DFT results

ReS4W in Pm
functional: DFT-LDA
near-Fermi-level density of states (DOS, window half-width ≈ 0.2 eV): 0.441 states/eV per atom

O8Si2SnZr in Cm
functional: DFT (PBE)
average distance from Si to its 4 nearest neighbors: 1.630 Å
average distance from Sn to its 4 nearest neighbors: 1.941 Å

indium (In), (001)-oriented film, approx. thickness 13 Å, Ag instead of the outermost In
functional: DFT (PBE)
remark: doubtful
work function: 4.16 eV

tetragonal rutile vanadium dioxide, (100) slab, 9.1 Å thick film
functional: DFT-LDA
near-Fermi-level density of states (DOS, window half-width ≈ 0.2 eV): 0.472 states/eV per atom
spin polarisation of the electronic states near the Fermi level: 65.31 %
maximum spin magnetic moment on a single atom: 1.288 μ_B

GeN2OSi in Cm, neutral O-site vacancy (VO), -1.5% biaxial epitaxial strain on (001) (ordered-phase indexing), 35-atom simulation cell
functional: r2SCAN meta-GGA
calculated max. energy gap near E_F: 4.052 eV
calculated energy of the lowest unoccupied state relative to the highest occupied state: 4.052 eV

Ge2SiC in R3m, (11-20) surface, 7.1 Å film
functional: rSCAN
near-Fermi-level density of states (DOS, window half-width ≈ 0.2 eV): 0.170 states/eV per atom

CoPdTe4 in P2/m, neutral Pd-site vacancy (VPd), 24 atoms per supercell, pure elements as reference
functional: DFT (PBEsol)
remark: doubtful: it includes the strain energy of another functional's geometry
formation energy E_f: 1.22 eV

brannerite-type cadmium metavanadate in C2/m
functional: DFT (PBEsol)
formation energy per atom: -2.16 eV atom⁻¹

ordered Si0.5Ge2.5N4 in Pm, B atom occupying a Ge lattice site (BGe) (site 3 of 5), on 1 of 10 sublattice sites
functional: DFT (PBEsol)
remark: doubtful: the moment doesn't fit the electron count, so bands are partly filled on this k-mesh
total spin magnetic moment of the cell: 0.617 μ_B
maximum spin magnetic moment on a single atom: 0.134 μ_B

ordered Cs0.5K0.5Br in R-3m, (11-20) slab, 9.9 Å thick film
functional: HSE06 hybrid DFT
ionisation energy: 6.23 eV

WO2 in R3m
functional: HSE06@PBE
calculated bandgap: 1.83 eV

Ag2Y3 in P4/mbm, (100) slab, 12.5 Å thick film
functional: DFT (PBE)
surface energy γ: 0.96 J/m2

Li2GaAlGe2 in R3m, neutral Al-on-Ga antisite, 24-atom cell, from the pure elements
functional: PET-OMat-S (machine-learned potential)
formation energy E_f: -0.09 eV

O10SbTa3 in Pm, N atom occupying an O lattice site (NO) (site 1 of 10), with 5% nitrogen
functional: DFT (PBE)
remark: doubtful
maximum spin magnetic moment on a single atom: 0.613 μ_B

ordered Ge0.5Sn0.5O2 in P21/c, (001) slab, 5.1 Å thick film
functional: revPBE
calculated min. direct gap: 1.084 eV

ordered SnSe1.75S0.25 in R3m
functional: DFT (PBEsol)
ρ: 5.636 g/cm3
⟨d_NN⟩: 2.671 Å
cell parameter a: 7.584 Å
c: 18.80 Å
average distance from S to its 3 nearest neighbors: 2.597 Å
average distance from Se to its 3 nearest neighbors: 2.711 Å

rock-salt hafnium monocarbide
functional: RPBE
near-Fermi-level density of states (DOS, window half-width ≈ 0.2 eV): 0.141 states/eV per atom

ordered Cd0.5Zn0.5O in Cm, (010) slab, 8.5 Å thick film
functional: r2SCAN meta-GGA
calculated min. direct gap: 1.103 eV

PtZr in Cmcm
functional: CHGNet 0.3.0 (machine-learned potential)
remark: doubtful: it relaxed to a cell whose proportions differ from the given one's by over 8%
mean atomic volume: 19.6 Å^3/atom
observed: PtZr (Pm-3m): volume = 18.13 Å³/atom (diffraction)

molybdenum sulfide selenide (MoSeS) in C2/m, 2D sheet, layer count 1
functional: HSE06@PBE
electron affinity χ: 3.58 eV

Ca2PI in R-3m, (11-20) surface, 12.9 Å film
functional: DFT (PBE)
electron affinity χ: 2.38 eV

CaHf2MgP4 in P4/mmm, In atom occupying a Mg lattice site (InMg), on 1 of 8 sublattice sites
functional: DFT (PBE)
remark: doubtful
substitution energy: 1.17 eV

BiSbS3, neutral Sb-on-S antisite (next to 1 Bi and 2 Sb) in a sheet, 20-atom cell
functional: r2SCAN meta-GGA
calculated max. energy gap near E_F: 0.873 eV
calculated energy of the lowest unoccupied state relative to the highest occupied state: 0.000 eV

wurtzite cadmium sulphide in P63mc
functional: DFT (PBEsol)
mean atomic volume: 24.7 Å^3/atom
observed: volume = 25.12 Å³/atom (diffraction)